DFT results

Task: estimate the DFT-r2SCAN result for monoclinic zinc tungstate (-1.2% uniaxial strain parallel to [001]).
Answer: volume 10.9 Å³/atom
In the lab, unstrained ZnWO4 (P2/c) shows a volume of 11.03 Å³/atom (diffraction).

Task: estimate the HISS result for Zn6Cu [Fm-3m, #225].
Answer: density of states within about 0.2 eV of the Fermi level 0.232 states/eV per atom